First-principles data

formula  symmetry  experiment  theory  result
BiNa2NpO6  P21/c  -  HSE  computed E_g (direct) 1.84 eV; computed energy gap including spin-orbit interaction 1.38 eV; computed min. direct gap (incl. SOC) 1.38 eV
CeCl8CuLi2  P-1  -  HSE  computed E_g (direct) 2.51 eV
Fr2I6LaTl  Fm-3m  -  HSE  computed E_g (direct) 3.64 eV; computed energy gap including spin-orbit interaction 3.37 eV; computed min. direct gap (incl. SOC) 3.37 eV
BrCdLiS  P3m1  -  HSE  computed E_g (direct) 2.96 eV; computed energy gap including spin-orbit interaction 2.94 eV
F7K2Ta  P21/c  -  HSE  computed E_g (direct) 7.96 eV; computed energy gap including spin-orbit interaction 7.89 eV; computed min. direct gap (incl. SOC) 7.89 eV
IrLaO6Y  P-31c  -  r²SCAN  computed E_g (direct) 0.73 eV; computed energy gap including spin-orbit interaction 0.54 eV
Ba2Fe2O5  Imma  -  HSE  computed E_g (direct) 3.17 eV
Be2F8Rb3Tl  P-3m1  -  r²SCAN  computed E_g (direct) 5.52 eV; computed energy gap including spin-orbit interaction 5.19 eV
C7H13Cl2N3OPt  P-1  -  r2SCAN+rVV10  computed E_g (direct) 3.25 eV; computed energy gap including spin-orbit interaction 2.94 eV
Cl5FeMn  C2/c  -  r2SCAN+U+rVV10  computed E_g (direct) 1.24 eV
MgSe4SnZn  I-4  -  r2SCAN+rVV10  computed E_g (direct) 1.70 eV; computed energy gap including spin-orbit interaction 1.58 eV
BaKO7Si2Y  P21/c  -  HSE  computed E_g (direct) 6.49 eV; computed energy gap including spin-orbit interaction 6.49 eV
BrS4V  C2/c  -  HSE  computed E_g (direct) 0.50 eV
F10SrTe2  C2/c  -  HSE  computed E_g (direct) 6.71 eV; computed energy gap including spin-orbit interaction 6.46 eV; computed min. direct gap (incl. SOC) 6.60 eV
Mg3Ni3O8Pd  R-3m  -  r2SCAN+U  computed E_g (direct) 2.45 eV
Gd3NbO7  Pnma  -  HSE  computed E_g (direct) 4.39 eV
Cs2S8U3  C2/m  -  r2SCAN+rVV10  computed E_g (direct) 0.17 eV; computed energy gap including spin-orbit interaction 0.11 eV
B2CuF8  C2/m  -  HSE  computed E_g (direct) 4.94 eV
K2ZnPo2  Ibam  -  HSE  computed E_g (direct) 2.04 eV; computed energy gap including spin-orbit interaction 1.28 eV; computed min. direct gap (incl. SOC) 1.28 eV
C11H10N2  P-1  -  r2SCAN+rVV10  computed E_g (direct) 3.61 eV
C7H5Br2NO  P212121  -  HSE  computed E_g (direct) 4.92 eV; computed energy gap including spin-orbit interaction 4.91 eV
BeO8Re2  P-3m1  -  HSE  computed E_g (direct) 5.23 eV; computed energy gap including spin-orbit interaction 5.15 eV; computed min. direct gap (incl. SOC) 5.21 eV
Sr4OBr6  P63mc  -  HSE  computed E_g (direct) 5.74 eV; computed energy gap including spin-orbit interaction 5.69 eV
Cs2SrI4  C2/m  -  HSE  computed E_g (direct) 4.69 eV; computed energy gap including spin-orbit interaction 4.23 eV; computed min. direct gap (incl. SOC) 4.44 eV
K3La2S6Sc  C2/m  -  HSE  computed E_g (direct) 3.50 eV; computed energy gap including spin-orbit interaction 3.23 eV
HSbSrZn  P4/nmm  -  HSE  computed E_g (direct) 0.40 eV; computed energy gap including spin-orbit interaction 0.17 eV; computed min. direct gap (incl. SOC) 0.17 eV
FeMo2S4  C2/c  -  HSE  computed E_g (direct) 1.17 eV
NiPSe3  C2/m  optical gap = 1.2 eV  HSE  computed E_g (direct) 2.42 eV
FO4PZr  C2/c  -  HSE  computed E_g (direct) 6.22 eV; computed energy gap including spin-orbit interaction 6.14 eV
C13H9BrF3N  P21/m  -  HSE  computed E_g (direct) 3.73 eV; computed energy gap including spin-orbit interaction 3.66 eV
ClI7Pu3  P3m1  -  HSE  computed E_g (direct) 0.22 eV
HfO2  Pbcn  HfO2 (amorphous): band gap = 5.7 eV (electron energy loss spectroscopy); HfO2 (monoclinic, P21/c): smallest direct gap = 5.61 eV (powder, 300 K, diffuse reflectance)  HSE  computed E_g (direct) 6.47 eV; computed energy gap including spin-orbit interaction 6.41 eV; computed min. direct gap (incl. SOC) 6.45 eV